Formula, Space group, Case, expt., Method, Remark, Result
Hf3ZrO, Pm-3m, -, -, r2SCAN meta-GGA, -, V/N 18.2 Å^3/atom
Pb2 Se3 Sn1, Pmmn, -, -, r2SCAN meta-GGA, -, V/N 29.0 Å^3/atom
Cd1 Cu2 Ge1 S2 Se2, Fmm2, -1.2% biaxial strain in the (001) plane, -, CAM-B3LYP, -, softest optical mode frequency at q = 0 (negative if unstable) 61.90 cm^-1
Cr2 V1, Fd-3m, -, -, WC, -, electronic DOS in a window of about ±0.2 eV centered on the Fermi energy 1.374 states/eV per atom
KGaPo2, I4/mcm, -, -, HISS, -, softest optical mode frequency at q = 0 (negative if unstable) 45.30 cm^-1
SrZn2F6, C2/m, +1.2% biaxial strain in the (001) plane, -, r2SCAN meta-GGA, -, strain energy 1.164 meV atom⁻¹; mean biaxial stress (tension positive) 1.050 GPa
PtAl5, P-3m1, -, -, HSE06 hybrid DFT, -, elastic modulus C33 176.7 GPa; elastic modulus C44 47.52 GPa; Poisson's ratio (Voigt–Reuss–Hill average) 0.340; longitudinal acoustic velocity (polycrystalline average) 5.149 km s⁻¹; transverse elastic wave velocity in the polycrystal 2.534 km s⁻¹; elastic-constant Debye temperature TD 336.5 K
Al1 Ga1 N2, R3m, -1.6% biaxial strain in the (0001) plane, "Al0.5Ga0.5N (alloy, P63mc): electronic permittivity = 4.4 (film, in the basal plane, infrared ellipsometry)", r2SCAN meta-GGA, -, softest optical mode frequency at q = 0 (negative if unstable) 116.0 cm^-1; ⟨ε∞⟩ 4.739; long-wavelength refractive index n∞ averaged over polarisation directions 2.177; ne − no 0.019
Ge2 La1 Pd1 Zn1, I-4m2, -, -, AM05, -, formation enthalpy -0.76 eV/atom
Cl2 Pt1 S2, C2/m, +0.8% uniaxial strain along [010], -, vdW-DF3-opt2, -, strain energy 0.352 meV atom⁻¹; uniaxial tensile stress (negative in compression) 0.813 GPa
Mo4 Nb1 Ta1, Cmm2, -, -, HSE06 hybrid DFT, -, V/N 16.1 Å^3/atom
Cu2 Ni1 Ta1, P4mm, -, -, DFT (PBEsol), -, softest optical mode frequency at q = 0 (negative if unstable) 128.2 cm^-1
In2 Sc3 Zn1, P4/mmm, -, -, PET-MAD-S 1.6 (machine-learned potential), -, highest Γ-point phonon frequency of the simulation cell 227.7 cm^-1
Ga1 P1 Si1 Te1, P3m1, -, -, r2SCAN+D3(BJ), -, V/N 24.8 Å^3/atom
As1 Ba1 Ca1 Li2 Sb1, C2/m, -, -, SCAN+rVV10, doubtful, conduction-band effective mass 0.42 m_e
ZrTi2SiO8, Cmmm, -, -, HSE06 hybrid DFT, -, computed min. direct gap 3.521 eV